DFT results

Crystal  Space group  System  Method  Remark  Result  measured
W₂MoCo  R3̄m  -  EAM (force field)  -  second-order elastic constant C44 52.51 GPa; VRH Poisson's ratio 0.360; v_L (polycrystal) 4.178 km/s; speed of sound (shear waves, polycrystal) 1.956 km/s; θ_D from the mean sound velocity 260.7 K  -
Ru₇Al₂  P3̄m1  -  PET-OMat-S (machine-learned potential)  -  formation energy from the elements -0.02 eV/atom  -
RuPd₂Pt₆  Immm  -  PBEsol  doubtful  magnetic moment 0.20 μB/atom  -
Ga₂BN₃  Imm2  pressurized to 7.5 GPa  r2SCAN  without LO-TO splitting  highest phonon wavenumber at q = 0 (without LO–TO splitting) 937 1/cm  -
fergusonite YNbO₄  C2/c  (010) biaxial strain, ε = -2.25%  r2SCAN  -  average volume per atom 12.0 Å^3/atom  unstrained YNbO4 (C2/c): volume = 12.36 Å³/atom (diffraction)
FeNi₃S₄  P4̄3m  -  r2SCAN  doubtful: it includes the strain energy of another functional's geometry  formation energy from the elements -0.45 eV/atom  -
Co₄Ga₃Pb  P4/mmm  -  r2SCAN  -  magnetic moment 0.31 μB/atom  -
CrNi₄  I4/m  -  MEAM (force field)  -  bulk modulus B 187 GPa  -
Y2CoNi4Sn3  P-4m2  -  PBEsol  -  electronic DOS in a window of about ±0.2 eV centered on the Fermi energy 0.931 states/eV per atom; spin polarization P close to the Fermi level -23.78 %; maximum site-projected spin moment 1.613 μB  -
LaTiO₃  Imma  -  r2SCAN  -  θ_D from the mean sound velocity 434.2 K  -
Mo2Ir  Cmcm  on the lattice of Fe2Ir  PBEsol  -  mean NN distance 2.463 angstrom; ⟨d_NN⟩ (Mo site, 12-fold coordination) 2.527 angstrom  -
FeAg₂ZnO₄  P2/m  two-up, one-down spin sequence  BEEF-vdW  -  maximum site-projected spin moment 1.832 μB; ΔE vs. the FM-start solution -12.38 meV per Fe atom  -